Crystal & Symmetry & System & expt. & Method & Refractive index at 589 nm with excitons \\
\hline
B3 magnesium telluride & - & using the MnTe cell parameters & - & G0W0+BSE & 2.452 \\
FrCdCl3 & Pm-3m & +2.25% shear strain between [110] and [001] & - & HSE06+BSE & 2.021 \\
ferroelectric orthorhombic hafnium oxide & - & under uniaxial strain of +1% in the [100] direction & unstrained HfO2 (phase not stated): refractive index 1.95 (infrared) & HSE06+BSE & 2.246 \\
ilmenite-type magnesium metagermanate & R-3, #148 & - & MgGeO3 (phase not stated): refractive index 1.755 (at 589 nm, middle principal value) & HSE06+BSE & 1.908 \\
rhombohedral SrMgSe$_2$ & R3m, #160 & - & - & HSE06+BSE & 2.702 \\
orthorhombic Al$_4$CO$_4$ (aluminum tetraoxycarbide) & Cmc2$_1$, #36 & - & Al4CO4 (orthorhombic): refractive index 1.985 (at 589 nm, least principal value) & HSE06+BSE & 1.905 \\
Mg2AlIn3O8 & R-3m & on the lattice of Mg2AlGa3O8 & - & HSE06+BSE & 1.879 \\
tetragonal Ca$_4$ZnO$_5$ & I4, #79 & - & - & HSE06+BSE & 2.048 \\
cubic BaSr$_3$O$_4$ & Pm-3m, #221 & +2% isotropic strain within the (001) plane & - & HSE06+BSE & 2.012 \\
8H-silicon carbide & P6$_3$mc, #186 & uniaxially strained by +3% along [0001], zero transverse strain & unstrained SiC (hexagonal, P63mc): refractive index 2.62 (single crystal, at 691.1 nm, 298 K) & HSE06+BSE & 2.750 \\
cubic BAs & F-43m & -1% uniaxial strain along [001] & unstrained BAs (F-43m): refractive index 3.29 (at 657 nm, Fabry-Perot interference) & G0W0+BSE & 3.363 \\
monoclinic Zn$_2$Ge$_3$O$_8$ & C2/m, #12 & - & - & HSE06+BSE & 1.956 \\
tetragonal Rb$_2$Cd$_2$F$_4$BrCl & I4mm, #107 & at 1 GPa & - & HSE06+BSE & 1.736 \\
tetragonal Ca$_3$SbBr$_2$Cl & P4/mmm, #123 & - & - & G0W0+BSE & 2.159 \\
ZrO2 & Pca21 & +1% biaxial strain in the (010) plane, other dimensions held & unstrained ZrO2 (cubic, Fm-3m): refractive index 2.2199 (at 404.656 nm, 298 K, yttria-stabilised cubic zirconia) & HSE06+BSE & 2.344 \\
MgGeN2 & R-3m & -3% biaxial strain in the (10-10) plane, other dimensions held & - & HSE06+BSE & 2.425 \\
rhombohedral MgHgO$_2$ & R-3m, #166 & at 8 GPa & - & G0W0+BSE & 2.578 \\
orthorhombic GeSiO$_4$ & Cmmm, #65 & +4.5% shear, axes [001] and [100] & - & HSE06+BSE & 1.934 \\
tetragonal LiCd$_2$GaS$_4$ & I-42m, #121 & using the LiZn$_2$GaS$_4$ cell parameters & - & HSE06+BSE & 2.491 \\
CrVO4-type gallium phosphate & - & - & GaPO4 (cristobalite type): refractive index 1.56 (at 589 nm) & HSE06+BSE & 1.778 \\
tetragonal BeS (beryllium sulfide) & P4$_2$/mnm, #136 & under uniaxial strain of +0.5% in the [001] direction & - & HSE06+BSE & 2.384 \\
orthorhombic Sr$_2$SnO$_4$ (strontium orthostannate) & Cmce, #64 & - & - & HSE06+BSE & 2.040 \\
chalcopyrite-type CuPN$_2$ & - & - & - & HSE06+BSE & 2.441 \\
trigonal SrHOBr & P3m1, #156 & - & - & HSE06+BSE & 1.911 \\
monoclinic Mg$_3$ZnO$_4$ & C2/m, #12 & (100)-plane biaxial strain: +1.5%, cell clamped out of plane & - & HSE06+BSE & 1.928 \\
cubic CaBr$_2$ (calcium bromide) & Fm-3m, #225 & - & - & HSE06+BSE & 2.089 \\
YGaO2S & P4mm & - & - & HSE06+BSE & 2.261 \\
2H delafossite silver aluminate & - & under uniaxial strain of +1% in the [0001] direction & - & HSE06+BSE & 2.476 \\
rhombohedral MgAl$_2$GeO$_6$ & R3, #146 & using the MgAl$_2$SnO$_6$ cell parameters & - & HSE06+BSE & 1.930 \\
rhombohedral RaSrBiAsO$_6$ & R3, #146 & using the BaSrBiAsO$_6$ cell parameters & - & HSE06+BSE & 2.419 \\
rhombohedral BaSr$_2$H$_3$O$_3$Br$_3$ & R3, #146 & - & - & HSE06+BSE & 1.909 \\
CaSnI4 & C2/m & - & - & HSE06+BSE & 2.728 \\